* Ge2N2O (space group Cmc21): DFT (r2SCAN) cell volume per atom 14 Å3/atom; vs lab value: volume = 13.68 Å³/atom (diffraction)
* rhombohedral SnCdPb<sub>3</sub>Te<sub>5</sub> (space group R3m), biaxially strained by +0.8% in the (0001) plane: DFT (r2SCAN) out-of-plane strain ε<sub>⊥</sub> for the (0001) orientation -0.829 %
* monoclinic Al<sub>9</sub>Cu<sub>2</sub> (space group P2<sub>1</sub>/c): MN12-SX calculated VBM–CBM gap 0.0 eV
* rhombohedral ordered Sc<sub>0.4</sub>In<sub>0.4</sub>Ga<sub>0.2</sub>N (space group R-3m): DFT (r2SCAN) (remark: doubtful) m<sub>h</sub>* (harmonic average over directions) 0.669 m₀
* Pd9Pb2Ge (space group P-3m1): DFT (r2SCAN) cell volume per atom 16 Å3/atom
* cubic BiCu<sub>3</sub>Se<sub>4</sub> (space group P-43m): MACE-MPA-0 (machine-learned potential) isotropic shear modulus μ (Hill approximation) 11.11 GPa, Young's modulus E in the Hill approximation 31.02 GPa, C11 60.85 GPa, C12 43.84 GPa, C44 13.29 GPa, VRH Poisson's ratio 0.396
* monoclinic Ni<sub>2</sub>FeCa<sub>4</sub>C<sub>5</sub> (space group C2/m), biaxially strained by +1.5% in the (001) plane: hybrid DFT (HSE06) (remark: not the ground state) calculated VBM–CBM gap 0.0 eV
* orthorhombic ordered Mg<sub>0.25</sub>Hg<sub>0.25</sub>Zn<sub>0.5</sub>Te (space group Aem2): PET-OMAD-S+D3(BJ) (machine-learned potential) isotropic shear modulus μ (Hill approximation) 15.54 GPa, Young's modulus E in the Hill approximation 42.04 GPa, highest phonon frequency at q = 0 for the cell used in the calculation 268.4 cm-1, configurational energy (I-42m ordering taken as zero) -3.871 meV/atom, VRH Poisson's ratio 0.353, longitudinal wave velocity of the polycrystalline aggregate 3.359 km/s
* monoclinic FePTe (space group P2<sub>1</sub>/c): hybrid DFT (HSE06) cell volume per atom 16 Å3/atom
* trigonal Fr<sub>3</sub>HCl<sub>2</sub> (space group P-3m1): DFT (PBEsol) (remark: doubtful) m<sub>h</sub>* (harmonic average over directions) 5.383 m₀
* B2 YP: hybrid DFT (HSE06) density of states within about 0.2 eV of the Fermi energy 0.232 states/eV per atom
* tetragonal Ag<sub>4</sub>SeF<sub>2</sub> (space group I4/mmm): revPBE0 calculated VBM–CBM gap 2.7 eV